Q: What does an optimally tuned hybrid with spin-orbit coupling give for CsMgAlF6 in No. 74?
A: The calculated E_gap is 12.95 eV.

Q: What does r²SCAN+rVV10 give for Li2SnS3 in No. 9?
A: The shear modulus G is 15 GPa and the elastic modulus (E) is 41 GPa.

Task: estimate the r2SCAN meta-GGA result for the (11-23) surface plane of Zr3ON in No. 148.
Answer: work function 3.65 eV

Q: What does r2SCAN meta-GGA give for Cu6GeWS8 in No. 216?
A: The shear modulus G is 26 GPa and the elastic modulus (E) is 70 GPa.

Task: estimate the an independent-particle absorption spectrum (r²SCAN+rVV10, shifted to G0W0's gap) result for Mg3SeS2 in Cc.
Answer: constringence 30.6, absorption onset (α = 1 μm⁻¹) 5.18 eV, long-wavelength birefringence in the independent-particle approximation 0.000, difference in optical absorption threshold between polarizations 0.09 eV, static refractive index in the independent-particle approximation 1.93 and ion-clamped dielectric constant within the independent-particle approximation (IPA) 3.72

Task: estimate the r2SCAN meta-GGA result for Sc2MgSi2 in No. 127.
Answer: ΔEf -0.71 eV atom⁻¹

Q: What does r2SCAN meta-GGA give for the (11-1) surface plane of Cs2SiSe4 in No. 12?
A: The γ_surf is 0.12 J m⁻².

When LaCuO3 (P4/mmm) is measured, the volume is 11.59 Å³/atom (diffraction).
Task: estimate the r²SCAN+U result for LaCuO3 in No. 221.
Answer: volume per atom 11.4 Å^3/atom

Q: What does r²SCAN+U with the gap of HSE06, with independent particles give for MnGa(BO3)2 in P-1?
A: The film extinction coefficient at 365 nm is 0.04 and the n_film(365 nm) is 2.07.

Task: estimate the r2SCAN meta-GGA result for BaNb7O9 in No. 123.
Answer: Ep,mid/Ep,max of the three principal plasma energies 1, solar absorptance of a flat surface 53 %, luminous transmittance in daylight (10 nm film) 33 %, plasmonic quality factor −ε1/ε2 at 633 nm 0.00, R at 633 nm 45 % and 633 nm reflectivity contrast between light polarizations 14 points

Q: What does r2SCAN meta-GGA give for strontium azide (Sr(N3)2) in No. 70?
A: The magnetization M is 0.00 Bohr magnetons per atom.

Experiment gives Cs2W3O9(TeO3) (P63) a volume of 16.03 Å³/atom (296 K, diffraction).
Q: What does r²SCAN+rVV10 give for Cs2W3O9(TeO3) in No. 173?
A: The volume per atom is 15.8 Å^3/atom.

Q: What does r2SCAN meta-GGA give for antiperovskite La3AlN?
A: The bandwidth of hyperbolic dispersion is 0.00 eV, the C* value in CIELAB colour space is 7, the CIELAB lightness is 78, the color coordinate a* is 7, the b* value is 2 and the plasma energy (minimum over polarisation directions) is 3.29 eV.

Task: estimate the r2SCAN meta-GGA result for the (110) surface plane of AuCu3-type LuGa3.
Answer: γ_surf 1.12 J m⁻²

Q: What does HSE06 with spin-orbit coupling where it matters, over all directions give for Ga2GeS in No. 122?
A: The average electron effective mass is 0.11 m_e.

Q: What does Boltzmann equation in r²SCAN, with N's mass set to 70 give for Nb3GaN in Cmcm (temperature: 300, mass of: N, mass: 70.0)?
A: The mean relative phonon linewidth at 300 K (BTE, r2SCAN, one element's mass changed) is 0.47 %, the wave-like tunneling fraction of the lattice thermal conductivity at 300 K from the Boltzmann transport equation in r2SCAN with the mass of one element altered is 1.25 %, the four-phonon scattering fraction for heat-carrying modes at 300 K from the Boltzmann transport equation with r2SCAN and an altered atomic mass for one element is 4.7 % and the Λ50 at 300 K (phonon BTE, r2SCAN, mass of one element changed) is 36.7 nm.